MACE-MPA-0 (machine-learned potential) predicts that AlB₃N₂P₂ (R3m, rhombohedral) has an average volume per atom of 9.9 Å^3/atom. DFT (PBEsol) predicts that TaWNi₆ (P6̄m2, hexagonal) has an average volume per atom of 11.7 Å^3/atom. PW91 predicts that AuS (Fm3̄m, cubic) has an average volume per atom of 18.5 Å^3/atom. DFT-LDA gives 2H-WSe2 (P63/mmc) an average volume per atom of 19.5 Å^3/atom. Experiment gives it a volume of 20.15 Å³/atom (diffraction). SevenNet-l3i5 (machine-learned potential) predicts that Ba₂TiRuO₆ (P4/mmm, tetragonal) has an average volume per atom of 13.2 Å^3/atom. revPBE predicts that WMoO6 (Amm2) (+1% biaxial strain in the (001) plane) has an average volume per atom of 15.0 Å^3/atom. r2SCAN meta-GGA predicts that Heusler TiRu2Al (Fm-3m) has an average volume per atom of 13.9 Å^3/atom. DFT (PBEsol) gives ScNaSn (F4̄3m, cubic) an average volume per atom of 24.9 Å^3/atom. DFT (PBEsol) predicts that YLuSi2O7 (C2) (+1.5% uniaxial strain along [010]) has an average volume per atom of 12.7 Å^3/atom. PET-OMat-S (machine-learned potential) predicts that ZrSi₃C₂Ge₂ (R3m, rhombohedral) (at 12 gigapascals) has an average volume per atom of 14.0 Å^3/atom. r2SCAN meta-GGA predicts that ScBa₂NbO₆ (P4/mmm, tetragonal) ((001) plane strained biaxially by -0.8%) has an average volume per atom of 13.9 Å^3/atom. SevenNet-0 (machine-learned potential) predicts that LaFeGe (P-62m) has an average volume per atom of 20.7 Å^3/atom. DFT (PBEsol) predicts that Ag₃Al₅ (P4/mmm, tetragonal) ((001) plane strained biaxially by +2%) has an average volume per atom of 16.8 Å^3/atom. DFT (PBE) gives double perovskite LiLa₂RuO₆ ([010] axis strained uniaxially by -0.75%) (remark: not the ground state) an average volume per atom of 12.6 Å^3/atom. Experimentally, unstrained LiLa2RuO6 (P21/c) has a volume of 12.20 Å³/atom (diffraction). DFT-LDA gives MgZn₃S₄ (Pm3̄m, cubic) (at 10 gigapascals) an average volume per atom of 14.7 Å^3/atom. bond-order (force field) predicts that Cd₃SeTe₂ (P3m1, trigonal) ([0001] axis strained uniaxially by -1.2%) has an average volume per atom of 31.6 Å^3/atom.